Relaxed structures from a DFT study of Ag on Ti's site in Pb2ZrTiO6 (R3m)

They can include metastable forms and reference structures, such as a clean host or a free molecule. Learned potentials proposed many of the starting structures, and made any amorphous part.

A periodic cell (AgO36Pb12Ti5Zr6, charge -3), relaxed in HSE06 with forces of up to 0.14 eV/Å left:
60
Lattice="5.7339 -6.621 -4.7477 -2.867 8.2762 -4.7477 5.7339 6.621 4.7477" pbc="T T T"
Pb 2.846 1.655 -9.369
O 4.432 2.209 -7.814
Ag 3.269 1.897 -5.735
O 4.421 0.177 -5.363
O 7.089 5.687 -5.355
O 2.388 3.745 -5.313
O 4.269 5.829 -5.31
O 1.42 6.084 -5.221
O 5.979 -1.87 -5.143
Pb 0.195 3.154 -4.86
Pb 3.012 -1.574 -4.849
Pb 5.854 3.365 -4.748
Zr 5.809 -0.014 -3.875
Zr 8.698 4.877 -3.899
Zr 2.874 5.029 -3.81
O 8.388 6.581 -2.991
O 7.128 9.048 -3.033
O 1.558 9.138 -2.97
O 4.307 -0.991 -2.897
O 7.343 -0.869 -2.883
O 5.648 1.721 -2.918
O 7.091 4.008 -2.911
O 4.365 4.074 -2.909
O 1.354 4.06 -2.828
O 2.797 6.796 -2.847
O 4.25 9.053 -2.765
Pb -0.062 6.749 -2.504
Pb 6.136 6.894 -2.518
Pb 5.525 -3.257 -2.433
Pb 8.803 1.636 -2.407
Pb 2.934 1.691 -2.445
Ti 2.847 -1.628 -1.499
Ti 8.549 -1.645 -1.475
Ti 0.052 3.333 -1.478
Ti 5.761 3.372 -1.514
Ti 2.907 8.226 -1.498
O 3.006 0.084 -0.718
O 8.586 -0.011 -0.588
O 1.459 2.371 -0.643
O 4.299 2.523 -0.649
O 7.114 2.469 -0.585
O 1.319 7.512 -0.636
O 2.753 9.938 -0.603
O 10.004 2.52 -0.546
O 5.727 4.916 -0.536
O 6.814 7.559 -0.504
O 4.299 12.475 -0.54
O 4.055 7.406 -0.392
Pb 5.615 -0.03 -0.065
Pb 2.893 4.985 -0.011
Zr 2.881 1.694 0.785
Zr 8.494 1.725 0.861
Zr 5.747 6.569 0.906
O 2.879 3.39 1.848
O 4.234 5.665 1.918
O 7.324 5.782 1.85
O 5.603 8.329 1.906
O 8.692 3.367 2.009
O 4.36 10.777 2.044
Pb 5.553 3.278 2.33

A periodic cell (AgO36Pb12Ti5Zr6, charge -3), relaxed in HSE06 with forces of up to 0.13 eV/Å left:
60
Lattice="5.7339 -6.621 -4.7477 -2.867 8.2762 -4.7477 5.7339 6.621 4.7477" pbc="T T T"
Pb 2.883 1.711 -9.374
O 1.608 2.719 -7.782
O 4.413 2.363 -7.723
Ag 2.415 1.893 -5.625
O 7.15 5.709 -5.357
O 4.4 0.523 -5.28
O 3.331 3.731 -5.326
O 1.419 5.738 -5.312
O 5.884 -1.793 -5.193
O 4.35 6.097 -5.17
Pb 2.897 -1.432 -4.879
Pb 5.56 3.294 -4.797
Zr 8.51 4.89 -3.917
Zr 5.738 -0.015 -3.849
Zr 2.802 5.026 -3.827
O 8.7 6.632 -3.054
O 5.613 1.773 -2.946
O 1.394 4 -2.869
O 4.41 4.214 -2.851
O 2.859 6.789 -2.856
O 4.322 9.015 -2.929
O 4.236 -0.897 -2.831
O 7.316 -0.806 -2.829
O 7.08 4.121 -2.769
O 1.616 9.16 -2.835
Pb 5.727 -3.461 -2.501
Pb 5.653 6.612 -2.465
Pb -0.47 6.819 -2.54
Pb 2.837 1.578 -2.383
Pb 8.673 1.614 -2.436
Ti 2.905 -1.673 -1.5
Ti 8.587 -1.625 -1.468
Ti 5.712 3.321 -1.505
Ti 0.035 3.355 -1.486
Ti 2.817 8.219 -1.486
O 4.246 2.404 -0.669
O 10.003 2.557 -0.675
O 2.923 -0.047 -0.576
O 8.721 0.068 -0.624
O 1.419 2.39 -0.606
O 7.104 2.385 -0.635
O 7.007 6.818 -0.643
O 4.298 7.375 -0.611
O 3.036 9.904 -0.578
O 4.343 12.349 -0.602
O 1.525 7.487 -0.472
O 5.544 4.741 -0.414
Pb 5.861 0.008 -0.018
Pb 2.842 4.983 0.014
Pb 5.583 9.993 -0.01
Zr 8.599 1.759 0.817
Zr 2.974 1.686 0.866
Zr 5.714 6.568 0.907
O 5.646 8.357 1.798
O 2.753 3.406 1.887
O 8.542 3.427 1.885
O 4.195 5.684 1.866
O 7.251 5.756 1.923
O 4.412 10.767 1.854
Pb 5.843 3.347 2.329

A periodic cell (AgO36Pb12Ti5Zr6, charge -3), relaxed in DD-RSH-CAM with forces of up to 0.13 eV/Å left:
60
Lattice="5.7339 -6.621 -4.7477 -2.867 8.2762 -4.7477 5.7339 6.621 4.7477" pbc="T T T"
Pb 2.84 1.658 -9.365
O 4.427 2.221 -7.839
Ag 3.202 1.866 -5.858
O 7.077 5.685 -5.368
O 4.451 0.211 -5.337
O 2.414 3.752 -5.271
O 4.269 5.844 -5.295
O 1.42 6.083 -5.259
O 5.958 -1.869 -5.155
Pb 3.049 -1.561 -4.817
Pb 0.224 3.145 -4.824
Pb 5.861 3.373 -4.718
Zr 5.816 0 -3.861
Zr 8.717 4.863 -3.901
Zr 2.89 5.025 -3.787
O 8.388 6.573 -3.018
O 7.092 9.015 -3.042
O 1.538 9.124 -2.969
O 4.297 -0.97 -2.898
O 7.334 -0.899 -2.88
O 5.672 1.733 -2.925
O 7.088 4.023 -2.923
O 4.375 4.077 -2.9
O 2.78 6.807 -2.859
O 1.354 4.058 -2.822
O 4.227 9.066 -2.784
Pb -0.047 6.763 -2.463
Pb 6.144 6.897 -2.517
Pb 5.499 -3.223 -2.367
Pb 8.831 1.627 -2.386
Pb 2.935 1.691 -2.422
Ti 2.831 -1.622 -1.506
Ti 8.543 -1.644 -1.477
Ti 0.058 3.331 -1.476
Ti 5.768 3.369 -1.508
Ti 2.91 8.228 -1.497
O 2.981 0.078 -0.724
O 1.477 2.385 -0.657
O 4.307 2.505 -0.665
O 8.583 -0.009 -0.605
O 7.128 2.483 -0.594
O 10.017 2.498 -0.561
O 1.345 7.492 -0.633
O 2.736 9.937 -0.608
O 4.292 12.466 -0.559
O 5.726 4.899 -0.527
O 6.808 7.543 -0.504
O 4.066 7.414 -0.417
Pb 5.597 -0.045 -0.038
Pb 2.883 4.99 0.015
Zr 2.88 1.702 0.788
Zr 8.477 1.728 0.861
Zr 5.747 6.557 0.9
O 2.894 3.395 1.844
O 7.319 5.766 1.845
O 4.218 5.68 1.909
O 5.621 8.324 1.898
O 8.706 3.377 1.985
O 4.367 10.761 2.035
Pb 5.539 3.287 2.356

A periodic cell (AgO36Pb12Ti5Zr6, charge -3), relaxed in DD-RSH-CAM with forces of up to 0.12 eV/Å left:
60
Lattice="5.7339 -6.621 -4.7477 -2.867 8.2762 -4.7477 5.7339 6.621 4.7477" pbc="T T T"
Pb 2.89 1.719 -9.366
O 1.611 2.73 -7.825
O 4.423 2.35 -7.742
Ag 2.459 1.847 -5.8
O 7.179 5.736 -5.365
O 4.448 0.571 -5.27
O 3.253 3.75 -5.301
O 1.443 5.808 -5.31
O 5.828 -1.792 -5.203
O 4.381 6.063 -5.171
Pb 2.926 -1.416 -4.843
Pb 5.472 3.299 -4.782
Pb 3.023 8.276 -4.726
Zr 8.49 4.882 -3.915
Zr 5.757 -0.001 -3.842
Zr 2.771 5.034 -3.812
O 8.738 6.614 -3.057
O 4.21 -0.854 -2.853
O 5.644 1.776 -2.927
O 1.35 4.03 -2.87
O 4.375 4.165 -2.871
O 4.302 9.078 -2.933
O 7.29 -0.863 -2.825
O 7.046 4.142 -2.781
O 2.918 6.796 -2.837
O 1.601 9.116 -2.837
Pb 5.689 -3.404 -2.45
Pb -0.466 6.825 -2.53
Pb 8.688 1.624 -2.417
Pb 5.644 6.533 -2.372
Pb 2.833 1.574 -2.347
Ti 2.894 -1.671 -1.504
Ti 8.586 -1.625 -1.468
Ti 5.705 3.304 -1.513
Ti 0.031 3.36 -1.482
Ti 2.822 8.218 -1.472
O 4.256 2.388 -0.669
O 9.999 2.542 -0.699
O 2.89 -0.029 -0.606
O 8.673 0.074 -0.635
O 1.423 2.416 -0.612
O 7.107 2.442 -0.629
O 7.013 6.804 -0.575
O 4.313 7.424 -0.593
O 3.016 9.913 -0.59
O 4.37 12.319 -0.612
O 5.476 4.781 -0.488
O 1.553 7.468 -0.46
Pb 2.846 4.968 0.043
Pb 5.558 9.961 0.021
Zr 8.601 1.771 0.813
Zr 2.985 1.682 0.871
Zr 5.713 6.557 0.933
O 5.677 8.342 1.806
O 4.386 10.716 1.83
O 2.801 3.396 1.888
O 8.617 3.44 1.888
O 4.156 5.707 1.859
O 7.226 5.7 1.938
Pb 5.849 3.316 2.37

A periodic cell (AgO36Pb12Ti5Zr6, atomic moments summing to 1 μB), relaxed in r2SCAN:
60
Lattice="5.7339 -6.621 -4.7477 -2.867 8.2762 -4.7477 5.7339 6.621 4.7477" pbc="T T T"
O 1.629 2.74 -7.762
O 4.383 2.253 -7.581
Ag 2.877 1.659 -6.361
O 5.961 -1.719 -5.251
O 4.329 0.483 -5.273
O 3.086 3.327 -5.258
O 1.377 5.668 -5.289
O 7.112 5.672 -5.297
O 4.276 5.905 -5.268
Pb 2.918 -1.591 -4.817
Pb 5.686 3.335 -4.822
Zr 8.615 4.944 -3.889
Zr 2.857 4.97 -3.87
Zr 5.761 0 -3.832
O 5.584 1.758 -2.864
O 4.473 4.221 -2.859
O 2.756 6.713 -2.862
O 8.384 6.723 -2.883
O 1.621 9.176 -2.856
O 4.339 -1.047 -2.824
O 7.376 -0.764 -2.842
O 1.62 -0.704 -2.844
O 1.458 3.922 -2.837
O 7.18 3.962 -2.844
O -1.26 4.266 -2.824
O 4.329 8.921 -2.828
Pb 5.708 -3.299 -2.485
Pb 2.845 1.685 -2.486
Pb 8.619 1.687 -2.477
Pb 5.681 6.645 -2.47
Pb -0.024 6.613 -2.436
Ti 2.873 -1.653 -1.495
Ti 8.6 -1.653 -1.49
Ti 0.009 3.315 -1.495
Ti 5.737 3.335 -1.52
Ti 2.861 8.281 -1.489
O 8.76 0.001 -0.56
O 1.348 2.289 -0.551
O 7.073 2.359 -0.571
O 9.958 2.624 -0.584
O 3.056 -0.018 -0.538
O 4.242 2.596 -0.549
O 5.861 4.965 -0.55
O 4.232 7.329 -0.545
O 1.424 7.535 -0.528
O 7.025 7.64 -0.547
O 3.029 9.93 -0.528
O 4.248 12.541 -0.547
Pb 5.7 -0.015 -0.052
Pb 2.87 4.997 -0.051
Pb 5.765 9.898 -0.077
Zr 2.905 1.67 0.848
Zr 8.526 1.701 0.841
Zr 5.746 6.613 0.875
O 2.744 3.395 1.884
O 8.424 3.426 1.895
O 4.346 5.605 1.914
O 5.556 8.378 1.877
Pb 5.728 3.353 2.3
Pb 5.673 6.679 4.608

A periodic cell (AgO36Pb12Ti5Zr6, charge -2, atomic moments summing to 1 μB), relaxed in r2SCAN with forces of up to 0.15 eV/Å left:
60
Lattice="5.7339 -6.621 -4.7477 -2.867 8.2762 -4.7477 5.7339 6.621 4.7477" pbc="T T T"
O 4.428 2.178 -7.724
O 1.611 2.749 -7.674
Ag 2.879 1.656 -6.267
O 7.029 5.539 -5.402
O 4.297 0.442 -5.277
O 3.213 3.689 -5.285
O 1.351 5.767 -5.253
O 5.989 -1.704 -5.249
O 4.261 6.137 -5.188
Pb 5.647 3.348 -4.856
Pb 2.905 -1.592 -4.813
Zr 8.617 4.873 -3.925
Zr 5.737 0.013 -3.847
Zr 2.868 5.012 -3.821
O 8.16 6.624 -3.151
O 1.431 3.943 -2.87
O 7.177 3.894 -2.867
O 2.667 6.815 -2.853
O 1.611 9.279 -2.859
O 4.297 -1.011 -2.847
O 1.603 -0.672 -2.848
O 7.375 -0.694 -2.845
O 5.521 1.749 -2.846
O -1.28 4.293 -2.791
O 4.491 4.281 -2.828
O 4.338 8.933 -2.838
Pb 5.719 -3.36 -2.458
Pb 2.86 1.596 -2.464
Pb 8.631 1.669 -2.461
Pb 5.808 6.676 -2.473
Pb -0.068 6.637 -2.449
Ti 2.876 -1.665 -1.496
Ti 8.581 -1.63 -1.484
Ti 0.009 3.327 -1.486
Ti 5.737 3.343 -1.519
Ti 2.852 8.244 -1.496
O 3.064 0.049 -0.618
O 8.829 0.044 -0.559
O 1.372 2.346 -0.595
O 7.083 2.362 -0.567
O 4.247 2.655 -0.553
O 9.954 2.688 -0.557
O 3.067 9.927 -0.597
O 4.229 12.572 -0.556
O 5.887 4.968 -0.543
O 4.109 7.314 -0.467
O 1.338 7.596 -0.547
O 6.857 7.634 -0.5
Pb 5.733 -0.007 -0.066
Pb 5.808 9.841 -0.071
Pb 2.825 4.981 -0.041
Zr 2.892 1.68 0.834
Zr 8.57 1.706 0.858
Zr 5.714 6.606 0.894
O 2.596 3.403 1.88
O 8.43 3.446 1.907
O 4.297 5.545 1.899
O 5.498 8.398 1.887
Pb 5.699 3.282 2.277
Pb 5.724 6.582 4.706
